{"formula": "half-Heusler CuMgBi", "xc": "TASK", "electronic DOS in a window of about ±0.2 eV centered on the Fermi energy [states/eV per atom]": 0.074}
{"formula": "Mg₃VO₄", "sg": "#13", "case": "biaxially strained by -3.6% in the (100) plane, cell otherwise fixed", "xc": "evGW0@r²SCAN", "calculated E_gap [eV]": 3.92}
{"formula": "ordered AlAs₀.₂₅Sb₀.₇₅", "sg": "#121", "xc": "DFT-PBEsol", "remark": "without LO-TO splitting", "highest phonon wavenumber at q = 0 (without LO–TO splitting) [cm^-1]": 347}
{"formula": "NaLiCdO2", "sg": "C2/m", "xc": "DFT-PBEsol", "remark": "doubtful", "average ε_∞": 4.261, "directionally averaged long-wavelength refractive index": 2.064}
{"formula": "CsNaCdSe2", "sg": "I-4m2", "xc": "PET-OMat-S (machine-learned potential)", "mean atomic volume [Å3/atom]": 32.2}
{"formula": "Al₂NP", "sg": "#115", "xc": "AFQMC", "crystal binding energy relative to isolated atoms [eV per atom]": 4.808}
{"formula": "Cd3In2GaAs3S3", "sg": "Cm", "xc": "r²SCAN+D3(BJ)+SOC", "calculated minimum direct band gap [eV]": 0.591}
{"formula": "TiNb₄AlC₂", "sg": "#187", "xc": "r²SCAN+SOC", "mean atomic volume [Å3/atom]": 14.9}
{"formula": "GaGe₂Bi", "sg": "#122", "case": "same cell size and shape as GaGe₂Sb", "xc": "hybrid DFT (HSE06)", "electronic DOS in a window of about ±0.2 eV centered on the Fermi energy [states/eV per atom]": 0.022}
{"formula": "TaSnSSe₃", "sg": "#156", "xc": "rVV10", "mean atomic volume [Å3/atom]": 23.7}
{"formula": "Zr₂CoIr₃In₂", "sg": "#21", "case": "biaxially strained by +3% in the (010) plane, cell otherwise fixed", "xc": "mBEEF", "electronic DOS in a window of about ±0.2 eV centered on the Fermi energy [states/eV per atom]": 0.345}
{"formula": "ZrV4W", "sg": "F-43m", "case": "at 6 GPa", "xc": "DFT-PBEsol", "mean atomic volume [Å3/atom]": 14.4}
{"formula": "molybdenum diarsenide (MoAs₂)", "sg": "#205", "xc": "DFT (LDA)", "remark": "doubtful: it includes the strain energy of another functional's geometry", "energy difference ΔE with respect to the C2/m phase [meV atom⁻¹]": 763.5}
{"formula": "WAg5", "sg": "R32", "xc": "SOGGA", "electronic DOS in a window of about ±0.2 eV centered on the Fermi energy [states/eV per atom]": 0.970, "modulus of rigidity (Hill average) [GPa]": 46.42, "E_Hill [GPa]": 126.9, "C11 [GPa]": 249.3, "C12 [GPa]": 134.8, "C13 [GPa]": 104.1}
{"formula": "VAlC₂", "sg": "#156", "xc": "DFT-PBEsol", "softest optical mode frequency at q = 0 (negative if unstable) [cm^-1]": 189.3, "basal-plane ρ_e-ph at 300 K [micro-ohm cm]": 52.94, "phonon-induced electrical resistivity in the c direction at 300 K [micro-ohm cm]": 38.40, "electron-phonon interaction constant lambda": 0.708, "electron mean free path λ (300 K) [nm]": 3.461}
{"formula": "CsRb₃Pd₂Te₄", "sg": "#5", "xc": "optB88-vdW", "remark": "doubtful: it includes the strain energy of another functional's geometry", "alloy formation enthalpy from the Immm parent compounds Cs₂PdTe₂ and Rb₂PdTe₂ [meV atom⁻¹]": 3.564}
{"formula": "inverse Heusler Fe₂CoGa", "xc": "revTPSS", "E_form [eV per atom]": -0.21}
{"formula": "In₂Al₅As₆Sb", "sg": "#160", "case": "-0.75% equibiaxial strain in (0001)", "xc": "DFT (r2SCAN)", "remark": "doubtful: the gap is so narrow that the bands may be crossed or inverted", "calculated E_gap [eV]": 0.10}
{"formula": "Nb₅Hf", "sg": "#12", "case": "-1.5% axial strain in the [100] direction", "xc": "PET-OMat-S (machine-learned potential)", "remark": "without LO-TO splitting", "highest phonon wavenumber at q = 0 (without LO–TO splitting) [cm^-1]": 189}
{"formula": "Ti₄PdInC₂", "sg": "#187", "xc": "DFT (r2SCAN)", "E_form [eV per atom]": -0.80}
{"formula": "ordered Ta₁.₅Nb₂.₅Pt", "sg": "#38", "case": "shear strain of +1.2% between the [010] and [100] directions", "xc": "DFT (r2SCAN)", "calculated E_gap [eV]": 0.00}
{"formula": "carbon (C)", "sg": "#227", "case": "-2.4% axial strain in the [111] direction", "xc": "DFT (r2SCAN)", "softest optical mode frequency at q = 0 (negative if unstable) [cm^-1]": 1329, "mean κ_lat (T = 300 K) [W/m·K]": 2517, "lattice thermal conductivity perpendicular to the c axis at 300 K [W/m·K]": 2454, "phonon thermal conductivity along the c-axis at 300 K [W/m·K]": 2644, "average lattice thermal conductivity of the isotopically pure crystal at 300 K [W/m·K]": 3555, "measured": "unstrained C (Fd-3m): thermal conductivity = 2200 W/(m K) (300 K); unstrained C (diamond, Fd-3m): thermal conductivity = 2000 W/(m K) (293 K), thermal conductivity = 2000 W/(m K)"}
{"formula": "B₂Al₂NP₃", "sg": "#5", "xc": "PET-OMAD-S (machine-learned potential)", "bulk modulus [GPa]": 137}
{"formula": "CaWO4", "sg": "P2/c", "case": "+1.6% biaxial strain in the (100) plane", "xc": "hybrid DFT (HSE06)", "calculated E_gap [eV]": 4.93}